DFT results

Formula, Symmetry, System, experimental value, Functional, Remark, Result
IrCuAl3, P3m1, -, -, PBEsol, -, "DOS near EF (about ±0.2 eV) 0.199 states/eV per atom; directionally averaged bare plasma frequency 5.103 eV; ωp (basal plane) 5.561 eV; c-axis Drude plasma frequency 4.033 eV; direction-averaged ρλ 16.63 10⁻¹⁶ Ω m²; bulk resistivity × MFP, basal plane 13.89 10⁻¹⁶ Ω m²"
A15 Nb₃Ga, #223, -, -, PBEsol, -, DOS near EF (about ±0.2 eV) 1.442 states/eV per atom
Sc2ZnSi, P4/mmm, at 1.5 GPa, -, AM05, -, DOS near EF (about ±0.2 eV) 0.661 states/eV per atom; average band velocity magnitude at EF 2.949 10⁵ m/s
Ir3 La1 Si2, #191, (0001)-plane biaxial strain: -3%, -, r2SCAN, doubtful, DOS near EF (about ±0.2 eV) 0.336 states/eV per atom
Zr₂InC MAX phase, #194, "under biaxial strain of +2% in the (0001) plane, other dimensions fixed", -, PBEsol, "doubtful: the average over energy may be far from the value at the Fermi level itself, and can even change the other way", DOS near EF (about ±0.2 eV) 0.290 states/eV per atom
K2WCl6, Fm-3m, -, -, PBE, -, DOS near EF (about ±0.2 eV) 1.238 states/eV per atom; Voigt–Reuss–Hill shear modulus 6.19 GPa; modulus of elasticity (Hill average) 15.95 GPa; C11 18.41 GPa; C12 9.65 GPa; C44 7.81 GPa
Cu5 Zn1, #164, "under biaxial strain of +2.4% in the (11-20) plane, other dimensions fixed", -, PBEsol, -, DOS near EF (about ±0.2 eV) 0.302 states/eV per atom; mean biaxial stress (tension positive) 7.200 GPa
ZrTe₂ (zirconium ditelluride), #164, -, -, PBE+D3(BJ), -, DOS near EF (about ±0.2 eV) 0.336 states/eV per atom; average band velocity magnitude at EF 5.392 10⁵ m/s; directionally averaged bare plasma frequency 3.203 eV; ωp (basal plane) 3.598 eV; c-axis Drude plasma frequency 2.212 eV; direction-averaged ρλ 27.87 10⁻¹⁶ Ω m²
Hf1 N2 Nb1, #187, -, -, PBE, -, DOS near EF (about ±0.2 eV) 0.337 states/eV per atom; average band velocity magnitude at EF 4.673 10⁵ m/s
Ti2Pt2S4Te3Se, -, "sheet, on the lattice of Sn2Pt2S4Te3Se", -, PBE, doubtful, DOS near EF (about ±0.2 eV) 0.271 states/eV per atom
C4 Hf2 Mo1 Nb1, #160, -, -, rev-vdW-DF2, -, DOS near EF (about ±0.2 eV) 0.327 states/eV per atom
CoH, Fm-3m, -, "ordered moment 1.3 μB (powder, for Co)", r2SCAN, -, DOS near EF (about ±0.2 eV) 0.440 states/eV per atom; average band velocity magnitude at EF 4.029 10⁵ m/s; spin polarization near the Fermi level -58.95 %; maximum local spin moment 1.493 μB